Calculated properties

Ir₅BeGa₄ [No. 123]; r²SCAN; states at the Fermi level per eV per atom of its element (Ir 5d): 0.19; states at the Fermi level per eV per atom of its element (Ga 4s): 0.029; states at the Fermi level per eV per atom of its element (Ga 4p): 0.050
Ru₄H₃BC₁₂O₁₂ [No. 8]; HSE06; theoretical band gap: 3.56 eV
Ca2La3Sn4 [P21/c]; r²SCAN; states at the Fermi level: 0.52 per eV per atom
Sr2Mg5Zn12 [R-3m]; r²SCAN; elastic constant (C11): 102 GPa; elastic constant (C12): 36.1 GPa; elastic constant (C13): 20.9 GPa; elastic constant (C33): 96.0 GPa; elastic constant (C44): 30.1 GPa; elastic constant (C14): -5.0 GPa
tetragonal zinc phosphide; r2SCAN shifted to the HSE06 gap; refractive index at 589 nm (across c): 3.83; refractive index at 589 nm (along c): 3.85 [measured: refractive index 3.3 (near-infrared optical measurement)]
orthorhombic SrTcO₃; r²SCAN; mean spins with what they induce (Tc): 2.56 μB
TaNi₂Se₂S [No. 11]; r2SCAN+rVV10; colour CIELAB (L*): 68; colour CIELAB (a*): 1; colour CIELAB (b*): -2; colour CIELAB (C*): 2
Na3Ca2NbSe6 [C2/m]; r2SCAN+rVV10; theoretical band gap: 0.86 eV
Sc₈PTe₄Se₃ [No. 166]; r²SCAN; nearest neighbours (Sc–P): 2.57 Å; nearest neighbours (Sc–Se): 2.70 Å; nearest neighbours (Sc–Te): 2.96 Å
Na₂Gd₂MgSi₄O₁₂F₂ [No. 14]; r²SCAN; distance to the next conduction band of its spin: 0.00 eV; hole mass: 7.4 m_e; hole density of states mass: 8.0 m_e; effective density of valence states at 300 K: 5.7e+20 per cm³; distance to the next valence band of its spin: 0.00 eV
SrRh [No. 63]; r²SCAN; resistivity times mean free path along worst axis: 41.0 ×10⁻¹⁶ Ω m²
MnAlF5 [Cmcm]; r2SCAN+U shifted to the HSE06 gap; onset of direct absorption at 1 per μm: 6.77 eV; theoretical onset above band gap: 0.68 eV; onset of direct absorption at 10 per μm: 8.25 eV; direct absorption at 589 nm: 0.00 per μm; efficiency of an ideal solar cell 0.5 μm thick by direct absorption: 0.0 %
ScNiZn [No. 189]; r²SCAN; nearest neighbours (Ni–Zn): 2.45 Å; nearest neighbours (Sc–Ni): 2.70 Å
CsBiMgF6 [Imma]; r²SCAN; energy above hull: 38 meV/atom; cohesive energy: 4.19 eV/atom; density: 4.84 g/cm³; formation energy with spin-orbit coupling: -3.020 eV/atom
RhGeO₄ [No. 65]; r²SCAN; absorption of a small sphere in water (400 to 700 nm): 6.2 μm²/μm³; absorption of a small sphere in water (700 to 1350 nm): 10 μm²/μm³
Sr₂CeN₂Cl₂ [No. 139]; HSE06; theoretical band gap: 2.64 eV